Computed values

HSE03 run on tetragonal Hf2O6PbSn (space group P4/mmm) finished: computed smallest direct gap = 2.826 eV
LDA run on beta-GaSe, at 1 GPa finished: computed smallest direct gap = 0.827 eV; vs observed: GaSe (P63/mmc) at ambient pressure: smallest direct gap = 1.97 eV (powder, diffuse reflectance)
HSE06@PBE run on trigonal CaO3Zr (space group P3m1), (0001) in-plane biaxial strain of +2%, no out-of-plane cell relaxation finished: computed smallest direct gap = 5.567 eV
PW91+SOC run on InTe, two-dimensional (2D) nanosheet finished: computed smallest direct gap = 1.604 eV